{"formula": "CdCl2-type CdBr2", "sg": "R-3m", "xc": "hybrid DFT (HSE06)", "calculated band-gap energy [eV]": 4.02, "lab value": "optical gap = 4.96 eV (lowest exciton absorption band)"}
{"formula": "LiBiS2", "sg": "I41/amd", "xc": "hybrid DFT (HSE06)", "calculated band-gap energy [eV]": 1.13}
{"formula": "Mo2Tc3Ag3Zn4", "sg": "P4/mmm", "xc": "DFT (r2SCAN)", "calculated band-gap energy [eV]": 0.00}
{"formula": "ScNb4GaB2", "sg": "I4/mcm", "xc": "DFT (r2SCAN)", "calculated band-gap energy [eV]": 0.00}
{"formula": "Zr2Ir2SbAs", "sg": "P-4m2", "xc": "hybrid DFT (HSE06)", "calculated band-gap energy [eV]": 1.58}
{"formula": "Li2TiTe3", "sg": "C2/m", "xc": "hybrid DFT (HSE06)", "calculated band-gap energy [eV]": 0.61}
{"formula": "KNbO2(OH)2", "sg": "Ama2", "xc": "GW (G0W0@r2SCAN)", "calculated band-gap energy [eV]": 4.70}
{"formula": "Hf2C", "sg": "P-3m1", "xc": "DFT (r2SCAN)", "calculated band-gap energy [eV]": 0.00}
{"formula": "NaAgAs2S4", "sg": "C2", "xc": "hybrid DFT (HSE06)", "calculated band-gap energy [eV]": 1.64}
{"formula": "Nb2Se9", "sg": "P-1", "xc": "DD-r2SCANH with spin-orbit coupling", "calculated band-gap energy [eV]": 1.56}
{"formula": "Bi3O2SBr3", "sg": "P4mm", "xc": "hybrid DFT (HSE06)", "calculated band-gap energy [eV]": 1.27}
{"formula": "LiBaBr3", "sg": "Ama2", "xc": "r2SCAN+rVV10", "calculated band-gap energy [eV]": 4.51}
{"formula": "NaPd2Sb", "sg": "Fm-3m", "xc": "DFT-PBEsol", "calculated band-gap energy [eV]": 0.00}
{"formula": "cubic ScB12", "xc": "DFT (r2SCAN)", "calculated band-gap energy [eV]": 0.00, "lab value": "ScB12 (phase not stated): band gap = 0 eV (a metal, no gap)"}
{"formula": "NaCaP", "sg": "P-62m", "xc": "r2SCAN+rVV10", "calculated band-gap energy [eV]": 1.03}
{"formula": "SnS2", "sg": "P-3c1", "xc": "hybrid DFT (HSE06)", "calculated band-gap energy [eV]": 2.36, "lab value": "SnS2 (berndtite, P-3m1): band gap = 2.1 eV"}